Computed values

| Compound | Space group | Case | observed | Functional | Calculated Eg^dir [eV] |
|---|---|---|---|---|---|
| YSc2GaN4 | I4/mmm | - | - | DFT (PBEsol) | 0.436 |
| Ba2PbTiO6 | Pmm2 | -2.4% uniaxial strain along [100] | - | DFT (r2SCAN) | 1.207 |
| SSe4Zn5 | R3m | biaxial ε∥ = -0.5%, (0001) plane | ZnS0.2Se0.8 (P63mc): band gap 2.84 eV (nanostructure, UV-vis absorption edge) | DFT (PBEsol) | 1.281 |
| Ni2In-type Rb2S | P6_3/mmc | - | - | GW (G₀W₀@PBE) | 3.785 |